Crystal, Space group, System, observed, Functional, Remark, Result
rhombohedral Ge₇Si₆C₃, "R3m, no. 160", at 3 GPa, -, r2SCAN, -, density of states within about 0.4 eV of the Fermi energy 0.112 states/eV per atom
PuRu2Si2, Fmmm, +3.6% biaxial strain in the (001) plane, -, optB86b-vdW, not the ground state, density of states within about 0.4 eV of the Fermi energy 1.660 states/eV per atom; largest single-site spin moment (m_max) 4.908 Bohr magnetons
Ru6Pt6CuNi3, Fmm2, -, -, r2SCAN, -, density of states within about 0.4 eV of the Fermi energy 1.273 states/eV per atom
tetragonal HfAgF₆, "P4/mmm, no. 123", P4/mmm order with 33% unlike pairs, -, PBEsol, -, density of states within about 0.4 eV of the Fermi energy 0.126 states/eV per atom; total-energy difference E − E(ordered Fm3̄m) 64.61 meV atom⁻¹
tetragonal TaRuCoGa, "P4̄2m, no. 111", -, -, SOGGA, -, density of states within about 0.4 eV of the Fermi energy 0.514 states/eV per atom; spin polarization near the Fermi level 20.21 %; largest single-site spin moment (m_max) 0.914 Bohr magnetons
tetragonal Nb₂ZrGeO₈, "I4̄2m, no. 121", -, -, LDA, -, density of states within about 0.4 eV of the Fermi energy 0.486 states/eV per atom
tetragonal NbCo₂, "I4₁/amd, no. 141", -, -, SOGGA, -, density of states within about 0.4 eV of the Fermi energy 0.743 states/eV per atom
CaFe2B2, I4/mmm, -, -, PBEsol+SOC, -, density of states within about 0.4 eV of the Fermi energy 0.717 states/eV per atom; largest single-site spin moment (m_max) 0.792 Bohr magnetons; largest magnitude of the atomic orbital moment μL 0.019 Bohr magnetons
tetragonal SnTiSe₄, "P4̄2c, no. 112", at 1.5 GPa, -, r2SCAN, -, density of states within about 0.4 eV of the Fermi energy 0.168 states/eV per atom
tetragonal BaMn₂Ge₂, "I4/mmm, no. 139", spins alternating (001) planes, "BaMn2Ge2 (I4/mmm): ordered moment 3.6 μB (for Mn, 2 K, neutron diffraction)", r2SCAN, doubtful: it relaxed to a cell whose proportions differ from the given one's by over 8%, density of states within about 0.4 eV of the Fermi energy 0.513 states/eV per atom; largest single-site spin moment (m_max) 3.885 Bohr magnetons
orthorhombic ZrAuSb, "Pnma, no. 62", -, -, HSE06, -, density of states within about 0.4 eV of the Fermi energy 0.302 states/eV per atom
In4Ga2N3As3, P3m1, -, -, HSE06, -, density of states within about 0.4 eV of the Fermi energy 0.086 states/eV per atom
tetragonal ZrNbPd₁₂Sb₂, "I4/mmm, no. 139", -, -, N12, -, density of states within about 0.4 eV of the Fermi energy 0.515 states/eV per atom
Nb5Si3, I4/mcm, "-3.6% biaxial strain in the (110) plane, other dimensions held", -, r2SCAN, -, density of states within about 0.4 eV of the Fermi energy 0.376 states/eV per atom; strain energy per atom 69.80 meV atom⁻¹; mean biaxial stress (tension positive) -21.01 GPa
orthorhombic Ba₅ZnCd₅, "Amm2, no. 38", +2% biaxial strain in the (001) plane, -, MS-B86bl, -, density of states within about 0.4 eV of the Fermi energy 0.880 states/eV per atom
Fe₂AlB₂ MAB phase, -, spins up-up-down, "Fe2AlB2 (orthorhombic Fe2AlB2 type, Cmmm): ordered moment 1.4 μB (for Fe, neutron powder diffraction)", LDA, -, density of states within about 0.4 eV of the Fermi energy 0.722 states/eV per atom; spin polarization near the Fermi level -4.56 %; largest single-site spin moment (m_max) 0.847 Bohr magnetons; energy difference E − E(ferromagnetic start) 17.81 meV per Fe atom